At the r2SCAN+D3(BJ) level, Hf$_{2}$TaVS$_{4}$Se$_{4}$ [C2/m, #12] shows a density of 6.418 g/cm^3, a mean nearest-neighbor separation of 2.507 Å, a lattice parameter along the a axis of 12.04 Å, a length of lattice vector b of 7.164 Å, a cell parameter along the c axis of 8.583 Å and an angle between the a and c axes of the conventional cell of 133.8 °.
According to PBEsol, SrAl2PtPb [I4mm] has a K$_{0}$ of 72 GPa.
At the r2SCAN level, Ag$_{2}$In$_{2}$Te$_{3}$Se [C2, #5] shows a density of 5.792 g/cm^3, a mean nearest-neighbor separation of 2.704 Å, a lattice parameter along the a axis of 14.06 Å, a length of lattice vector b of 6.448 Å, a cell parameter along the c axis of 6.407 Å and an angle between the a and c axes of the conventional cell of 116.5 °.
At the LDA level, InAlAsSb [P2221] shows a mean atomic volume of 27.8 Å^3/atom.
At the CHGNet 0.3.0 (machine-learned potential) level, hexagonal magnesium diboride shows a mean atomic volume of 9.6 Å^3/atom. In experiments on it, the volume is 9.68 Å³/atom (diffraction).
At the r2SCAN level, LiCuSc$_{2}$S$_{4}$ [I$\bar{4}$2m, #121] shows a lowest ω$_{opt}$(Γ) (< 0 if imaginary) of 82.18 cm-1.
At the rVV10 level, H$_{5}$NCl$_{2}$ [Imm2, #44] shows a lowest ω$_{opt}$(Γ) (< 0 if imaginary) of 89.51 cm-1.
At the r2SCAN level, YAgTe$_{2}$ [P3m1, #156] (remark: without LO-TO splitting) shows a highest optical phonon frequency at Γ of 174 cm-1.
According to r2SCAN, Co$_{2}$Mn$_{3}$O$_{8}$ [P6$_{3}$mc, #186] (remark: not the ground state; doubtful: the cell isn't fully relaxed) has a hole effective mass (harmonic mean over directions) of 2.007 m_0 and a largest single-site spin moment (m$_{max}$) of 2.704 μB.
According to PET-MAD-S 1.6 (machine-learned potential), CaSrSTe [R3m, #160] has a ΔE$_{f}$ of -2.21 eV atom⁻¹.
According to PBEsol, Li$_{2}$Nb$_{2}$Se$_{3}$Te [P3m1, #156] has a mean atomic volume of 18.7 Å^3/atom.
According to HSE06, RaSrSeTe [R3m, #160] has an electron effective mass of 0.39 m_0.
According to r2SCAN, SnGeSi$_{6}$ [R3, #146] has a mean atomic volume of 20.1 Å^3/atom.
At the PBEsol level, TaNb$_{3}$V$_{4}$Al$_{4}$ [Pmm2, #25] shows a mean atomic volume of 15.2 Å^3/atom.
At the HSE06 level, CrAg$_{3}$S$_{4}$ [P$\bar{4}$3m, #215] (on the lattice of CrAg3Se4) shows a computed E$_{gap}$ of 0.00 eV.
At the r2SCAN level, Cs3AgTe [P63/m] (-0.5% uniaxial strain along [0001]) shows a strain energy per atom of 0.101 meV atom⁻¹ and a uniaxial stress (tension positive) of -0.132 GPa.
According to PBEsol, LiSr$_{2}$NS [P4/mmm, #123] has a c$_{33}$ of 110.7 GPa, a c$_{44}$ of 26.55 GPa, a median energy of optical excitations of 4.219 eV, a ν (Hill average) of 0.217, a polycrystalline P-wave velocity of 5.438 km s⁻¹ and a transverse wave speed c$_{T}$ in a polycrystalline solid of 3.270 km s⁻¹.
According to HSE06, BaYZn$_{4}$ [C2/m, #12] has a mean atomic volume of 24.5 Å^3/atom.
At the vdW-DF3-opt1 level, GaBNP [Pmc21] (-2.4% uniaxial strain along [100]) shows a computed E$_{gap}$ of 0.27 eV.
At the RPA@r2SCAN level, CdSnF$_{6}$ [P312, #149] shows a ΔE$_{f}$ of -2.54 eV atom⁻¹.
At the HSE06 level, V$_{2}$Mo [Fmmm, #69] shows a computed E$_{gap}$ of 0.00 eV.
At the HSE06+D3(BJ) level, WV$_{3}$S$_{8}$ [P$\bar{6}$m2, #187] shows a ΔE$_{f}$ of -1.11 eV atom⁻¹.
According to r2SCAN, Sc$_{4}$PSe$_{3}$ [Pm$\bar{3}$m, #221] (+2% biaxial strain in the (111) plane) (remark: without LO-TO splitting) has a highest optical phonon frequency at Γ of 274 cm-1.
At the r2SCAN level, Mg$_{2}$Zn$_{3}$SSe$_{4}$ [R3m, #160] (+0.8% biaxial strain in the (10-10) plane) shows a mean atomic volume of 23.6 Å^3/atom.